DFT results

compound & space group & system & functional & remark & result & measured \\
\hline
tetragonal BaHfN$_2$ & P4/nmm, #129 & - & PET-OMat-S (machine-learned potential) & - & Tr(κ$_L$)/3 at 300 K 3.942 W m-1 K-1; 300 K lattice thermal conductivity (LTC) transverse to the c axis 4.701 W m-1 K-1; κ$_L$ along the c axis at 300 K 2.423 W m-1 K-1; mean κ$_{lat}$ of the monoisotopic crystal at T = 300 K 3.951 W m-1 K-1 & - \\
trigonal CdHg$_2$S$_3$ & P3m1, #156 & - & PET-OMAD-S (machine-learned potential) & - & Tr(κ$_L$)/3 at 300 K 0.995 W m-1 K-1; 300 K lattice thermal conductivity (LTC) transverse to the c axis 1.143 W m-1 K-1; κ$_L$ along the c axis at 300 K 0.701 W m-1 K-1; mean κ$_{lat}$ of the monoisotopic crystal at T = 300 K 1.002 W m-1 K-1 & - \\
hexagonal CsPbSb & P6$_3$mc, #186 & - & DFT-r2SCAN & doubtful: two programs disagree under PBEsol & Tr(κ$_L$)/3 at 300 K 0.992 W m-1 K-1; 300 K lattice thermal conductivity (LTC) transverse to the c axis 1.022 W m-1 K-1; mean κ$_{lat}$ of the monoisotopic crystal at T = 300 K 0.993 W m-1 K-1 & - \\
tetragonal zinc tin antimonide & P$\bar{4}$m2, #115 & - & PET-OMat-S (machine-learned potential) & - & Tr(κ$_L$)/3 at 300 K 10.45 W m-1 K-1; 300 K lattice thermal conductivity (LTC) transverse to the c axis 11.11 W m-1 K-1; κ$_L$ along the c axis at 300 K 9.133 W m-1 K-1; mean κ$_{lat}$ of the monoisotopic crystal at T = 300 K 10.69 W m-1 K-1 & ZnSnSb2 (I-42d): thermal conductivity = 4.1 W/(m K) (polycrystal, 85% dense, 295 K, less the electrons' part, laser flash) \\
orthorhombic Al$_2$PAs & Pmc2$_1$, #26 & pressurized to 2 GPa & PET-MAD-S 1.6 (machine-learned potential) & - & Tr(κ$_L$)/3 at 300 K 55.45 W m-1 K-1; mean κ$_{lat}$ of the monoisotopic crystal at T = 300 K 55.45 W m-1 K-1 & - \\
rhombohedral lanthanum sulfide iodide & R$\bar{3}$m, #166 & - & PET-OMAD-S+D3(BJ) (machine-learned potential) & - & Tr(κ$_L$)/3 at 300 K 0.857 W m-1 K-1; 300 K lattice thermal conductivity (LTC) transverse to the c axis 0.918 W m-1 K-1; κ$_L$ along the c axis at 300 K 0.734 W m-1 K-1; mean κ$_{lat}$ of the monoisotopic crystal at T = 300 K 0.859 W m-1 K-1 & - \\
orthorhombic B$_3$N$_2$P & Imm2, #44 & (100) plane strained biaxially by -1% & PET-MAD-S 1.6 (machine-learned potential) & - & Tr(κ$_L$)/3 at 300 K 142.7 W m-1 K-1; mean κ$_{lat}$ of the monoisotopic crystal at T = 300 K 158.1 W m-1 K-1 & - \\
rhombohedral Al4C3 & R-3m & -1.5% uniaxial strain along [1-100] & PET-OMat-S (machine-learned potential) & - & Tr(κ$_L$)/3 at 300 K 23.15 W m-1 K-1; 300 K lattice thermal conductivity (LTC) transverse to the c axis 24.94 W m-1 K-1; κ$_L$ along the c axis at 300 K 19.57 W m-1 K-1; mean κ$_{lat}$ of the monoisotopic crystal at T = 300 K 23.20 W m-1 K-1 & - \\
tetragonal SiS2 & I-42d & - & DFT-r2SCAN & - & Tr(κ$_L$)/3 at 300 K 14.97 W m-1 K-1; 300 K lattice thermal conductivity (LTC) transverse to the c axis 13.40 W m-1 K-1; κ$_L$ along the c axis at 300 K 18.09 W m-1 K-1; mean κ$_{lat}$ of the monoisotopic crystal at T = 300 K 15.24 W m-1 K-1 & - \\
trigonal CuAgAl$_2$O$_4$ & P$\bar{3}$m1, #164 & 2/2 SL & DFT-r2SCAN & - & Tr(κ$_L$)/3 at 300 K 37.81 W m-1 K-1; 300 K lattice thermal conductivity (LTC) transverse to the c axis 43.79 W m-1 K-1; κ$_L$ along the c axis at 300 K 25.85 W m-1 K-1; mean κ$_{lat}$ of the monoisotopic crystal at T = 300 K 38.27 W m-1 K-1 & - \\
MgZnO2 & I41/amd & -0.8% uniaxial strain along [001] & DFT-r2SCAN & - & Tr(κ$_L$)/3 at 300 K 17.62 W m-1 K-1; 300 K lattice thermal conductivity (LTC) transverse to the c axis 17.85 W m-1 K-1; κ$_L$ along the c axis at 300 K 17.16 W m-1 K-1; mean κ$_{lat}$ of the monoisotopic crystal at T = 300 K 17.87 W m-1 K-1 & - \\
orthorhombic CuBiS$_2$ & Pnma, #62 & - & PET-MAD-S 1.6 (machine-learned potential) & - & Tr(κ$_L$)/3 at 300 K 2.253 W m-1 K-1; mean κ$_{lat}$ of the monoisotopic crystal at T = 300 K 2.256 W m-1 K-1 & thermal conductivity = 0.5 W/(m K) (300 K) \\
InGa5PAs5 & P3m1 & - & PET-MAD-S 1.6 (machine-learned potential) & - & Tr(κ$_L$)/3 at 300 K 18.50 W m-1 K-1; 300 K lattice thermal conductivity (LTC) transverse to the c axis 20.93 W m-1 K-1; κ$_L$ along the c axis at 300 K 13.66 W m-1 K-1; mean κ$_{lat}$ of the monoisotopic crystal at T = 300 K 18.79 W m-1 K-1 & - \\
tetragonal TiGeO$_4$ & I$\bar{4}$m2, #119 & - & DFT-PBEsol & doubtful: two programs disagree under PBEsol & Tr(κ$_L$)/3 at 300 K 19.80 W m-1 K-1; 300 K lattice thermal conductivity (LTC) transverse to the c axis 22.21 W m-1 K-1; κ$_L$ along the c axis at 300 K 14.96 W m-1 K-1; mean κ$_{lat}$ of the monoisotopic crystal at T = 300 K 20.11 W m-1 K-1 & - \\
tetragonal MgZnTe$_2$ & P$\bar{4}$m2, #115 & 3/3 SL & DFT-r2SCAN & - & Tr(κ$_L$)/3 at 300 K 10.12 W m-1 K-1; 300 K lattice thermal conductivity (LTC) transverse to the c axis 10.96 W m-1 K-1; κ$_L$ along the c axis at 300 K 8.448 W m-1 K-1; mean κ$_{lat}$ of the monoisotopic crystal at T = 300 K 10.50 W m-1 K-1 & - \\
trigonal Al$_3$PSb$_2$ & P3m1, #156 & +1.6% [0001] uniaxial strain & PET-OMAD-S (machine-learned potential) & - & Tr(κ$_L$)/3 at 300 K 18.49 W m-1 K-1; 300 K lattice thermal conductivity (LTC) transverse to the c axis 20.46 W m-1 K-1; κ$_L$ along the c axis at 300 K 14.55 W m-1 K-1; mean κ$_{lat}$ of the monoisotopic crystal at T = 300 K 18.72 W m-1 K-1 & - \\
tetragonal CdHgZn$_2$Te$_4$ & P$\bar{4}$2m, #111 & - & DFT-PBEsol & doubtful & Tr(κ$_L$)/3 at 300 K 2.632 W m-1 K-1; 300 K lattice thermal conductivity (LTC) transverse to the c axis 2.727 W m-1 K-1; κ$_L$ along the c axis at 300 K 2.442 W m-1 K-1; mean κ$_{lat}$ of the monoisotopic crystal at T = 300 K 2.660 W m-1 K-1 & - \\
wurtzite ZnO & P63mc & - & PET-MAD-S 1.6 (machine-learned potential) & - & Tr(κ$_L$)/3 at 300 K 53.07 W m-1 K-1; 300 K lattice thermal conductivity (LTC) transverse to the c axis 49.77 W m-1 K-1; κ$_L$ along the c axis at 300 K 59.67 W m-1 K-1; mean κ$_{lat}$ of the monoisotopic crystal at T = 300 K 59.45 W m-1 K-1 & thermal conductivity = 0.6 W/(cm K), thermal conductivity = 42 W/(m K) (in the basal plane, 295 K, time-domain thermoreflectance), thermal conductivity = 54 W/(m K) (single crystal, along c, 300 K) \\
tetragonal Al$_2$SbAs & P$\bar{4}$m2, #115 & 3/3 SL & DFT-r2SCAN & - & Tr(κ$_L$)/3 at 300 K 33.00 W m-1 K-1; 300 K lattice thermal conductivity (LTC) transverse to the c axis 39.09 W m-1 K-1; κ$_L$ along the c axis at 300 K 20.80 W m-1 K-1; mean κ$_{lat}$ of the monoisotopic crystal at T = 300 K 33.62 W m-1 K-1 & - \\
α-quartz silica & - & pressurized to 4 GPa & PET-OMat-S (machine-learned potential) & - & Tr(κ$_L$)/3 at 300 K 9.955 W m-1 K-1; 300 K lattice thermal conductivity (LTC) transverse to the c axis 7.024 W m-1 K-1; κ$_L$ along the c axis at 300 K 15.82 W m-1 K-1; mean κ$_{lat}$ of the monoisotopic crystal at T = 300 K 9.985 W m-1 K-1 & SiO2 (low quartz, P3121) at ambient pressure: thermal conductivity = 10 W/(m K) (single crystal, along c, 298 K); SiO2 (low-quartz, P3121) at ambient pressure: thermal conductivity = 7.6 W/(m K) (298 K, average over crystal directions); SiO2 (quartz, P3121) at ambient pressure: thermal conductivity = 0.0621 W/(cm K), or 6.21 W/(m K) (single crystal, in the basal plane, 300 K, recommended values, high purity) \\
rhombohedral BSeF & R3m, #160 & - & rev-vdW-DF2 & doubtful: two programs disagree under rev-vdW-DF2 & Tr(κ$_L$)/3 at 300 K 16.02 W m-1 K-1; 300 K lattice thermal conductivity (LTC) transverse to the c axis 23.23 W m-1 K-1; κ$_L$ along the c axis at 300 K 1.589 W m-1 K-1; mean κ$_{lat}$ of the monoisotopic crystal at T = 300 K 16.44 W m-1 K-1 & - \\
tetragonal ZrOTe & P4/nmm, #129 & - & PET-MAD-S 1.6 (machine-learned potential) & - & Tr(κ$_L$)/3 at 300 K 8.342 W m-1 K-1; 300 K lattice thermal conductivity (LTC) transverse to the c axis 12.02 W m-1 K-1; κ$_L$ along the c axis at 300 K 0.982 W m-1 K-1; mean κ$_{lat}$ of the monoisotopic crystal at T = 300 K 8.520 W m-1 K-1 & - \\
tetragonal Al$_5$P$_4$As & I$\bar{4}$m2, #119 & -1.2% [100] uniaxial strain & PET-OMAD-S (machine-learned potential) & - & Tr(κ$_L$)/3 at 300 K 39.01 W m-1 K-1; 300 K lattice thermal conductivity (LTC) transverse to the c axis 45.51 W m-1 K-1; mean κ$_{lat}$ of the monoisotopic crystal at T = 300 K 39.01 W m-1 K-1 & - \\
cubic zinc telluride & F$\bar{4}$3m, #216 & (111) plane strained biaxially by +0.75% & DFT-r2SCAN & - & Tr(κ$_L$)/3 at 300 K 18.73 W m-1 K-1; 300 K lattice thermal conductivity (LTC) transverse to the c axis 18.18 W m-1 K-1; κ$_L$ along the c axis at 300 K 19.85 W m-1 K-1; mean κ$_{lat}$ of the monoisotopic crystal at T = 300 K 19.54 W m-1 K-1 & unstrained ZnTe (F-43m): thermal conductivity = 0.18 W/(cm K) (300 K, lattice part); unstrained ZnTe (cubic, F-43m): thermal conductivity = 0.18 W/(cm K) (300 K) \\
hexagonal AgAuAl$_2$O$_4$ & P$\bar{6}$m2, #187 & pressurized to 2.5 GPa & PET-MAD-S 1.6 (machine-learned potential) & - & Tr(κ$_L$)/3 at 300 K 42.00 W m-1 K-1; 300 K lattice thermal conductivity (LTC) transverse to the c axis 48.94 W m-1 K-1; κ$_L$ along the c axis at 300 K 28.14 W m-1 K-1; mean κ$_{lat}$ of the monoisotopic crystal at T = 300 K 42.34 W m-1 K-1 & - \\
2H-WSe2 & P63/mmc & at 1.5 GPa & PET-OMat-S+D3(BJ) (machine-learned potential) & - & Tr(κ$_L$)/3 at 300 K 35.52 W m-1 K-1; 300 K lattice thermal conductivity (LTC) transverse to the c axis 51.05 W m-1 K-1; κ$_L$ along the c axis at 300 K 4.466 W m-1 K-1; mean κ$_{lat}$ of the monoisotopic crystal at T = 300 K 39.02 W m-1 K-1 & WSe2 (P63/mmc) at ambient pressure: thermal conductivity = 40 W/(m K) (in the basal plane, 295 K, time-domain thermoreflectance), thermal conductivity = 2.45 W/(m K) (along c, 295 K, time-domain thermoreflectance) \\
orthorhombic calcium orthostannate & Pbam, #55 & - & PET-OMat-S (machine-learned potential) & - & Tr(κ$_L$)/3 at 300 K 8.179 W m-1 K-1; mean κ$_{lat}$ of the monoisotopic crystal at T = 300 K 8.290 W m-1 K-1 & - \\
rock-salt magnesium oxide & - & - & DFT-PBEsol & - & Tr(κ$_L$)/3 at 300 K 56.27 W m-1 K-1; mean κ$_{lat}$ of the monoisotopic crystal at T = 300 K 64.31 W m-1 K-1 & thermal conductivity = 34.3 W/(m K) (298 K) \\
NaMgSb & P4/nmm & - & DFT-r2SCAN & - & Tr(κ$_L$)/3 at 300 K 2.370 W m-1 K-1; 300 K lattice thermal conductivity (LTC) transverse to the c axis 2.868 W m-1 K-1; κ$_L$ along the c axis at 300 K 1.375 W m-1 K-1; mean κ$_{lat}$ of the monoisotopic crystal at T = 300 K 2.434 W m-1 K-1 & - \\
zinc-blende ZnS & F$\bar{4}$3m, #216 & (111) plane strained biaxially by -2% & DFT-r2SCAN & - & Tr(κ$_L$)/3 at 300 K 37.75 W m-1 K-1; 300 K lattice thermal conductivity (LTC) transverse to the c axis 36.76 W m-1 K-1; κ$_L$ along the c axis at 300 K 39.74 W m-1 K-1; mean κ$_{lat}$ of the monoisotopic crystal at T = 300 K 43.74 W m-1 K-1 & unstrained ZnS (sphalerite, F-43m): thermal conductivity = 26.6 W/(m K); unstrained ZnS (zincblende, F-43m): thermal conductivity = 26.5 W/(m K) (273 K), thermal conductivity = 0.26 W/(cm K) (300 K) \\
orthorhombic SnSi$_3$ & Pmn2$_1$, #31 & - & PET-OMAD-S (machine-learned potential) & - & Tr(κ$_L$)/3 at 300 K 26.44 W m-1 K-1; mean κ$_{lat}$ of the monoisotopic crystal at T = 300 K 28.54 W m-1 K-1 & - \\
CuPt-ordered Ga$_2$SbAs & R3m, #160 & 1/1 SL & PET-OMat-S (machine-learned potential) & - & Tr(κ$_L$)/3 at 300 K 16.23 W m-1 K-1; 300 K lattice thermal conductivity (LTC) transverse to the c axis 17.12 W m-1 K-1; κ$_L$ along the c axis at 300 K 14.46 W m-1 K-1; mean κ$_{lat}$ of the monoisotopic crystal at T = 300 K 16.52 W m-1 K-1 & - \\